DFT results

DFT-LDA gives InAl2B (space group C2/m) a density of states within about 0.4 eV of the Fermi level of 0.289 states/eV per atom.

rVV10 predicts that Ti2PdS6 (space group P-1) has a volume of 19.8 Å³ per atom.

DFT (r2SCAN) gives Ag5F3Br2(100) surface (space group C2/m) (t_film = 15.4 Å) an ionization potential of 5.74 eV.

HSE12s predicts that TaAuAl (space group P4/nmm) has a density of states within about 0.2 eV of the Fermi level of 0.374 states/eV per atom.

rVV10 gives a sheet of Nb2CSe2 (space group R-3m) (3 layers) (remark: doubtful) a cleavage energy of 0.54 J/m².

vdW-DF-cx gives a Se_Cl center (site 1 of 6) in KTcCl3 (space group Cc) (1 in every 24 substituted) a net spin moment of the cell of 0.999 μB and a largest spin moment on one atom of 0.449 μB.

Measurements on LuAlO3 (Pnma) find a = 5.332 Å (on the paper's own axes) and a density of 8.34 g/cm³ (perovskite, single crystal). DFT (r2SCAN) predicts that LuAlO3 (space group Pnma) has a lattice constant a of 5.331 Å, a lattice constant b of 7.310 Å, a lattice constant c of 5.104 Å, a density of 8.346 g/cm³, a mean distance to the nearest neighbour of 1.960 Å and a shortest distance between two atoms of 1.896 Å.

hybrid DFT (HSE06) gives Si2GeSn (space group I212121) a computed widest gap near the Fermi level of 0.797 eV and a computed gap between filled and empty levels of 0.797 eV.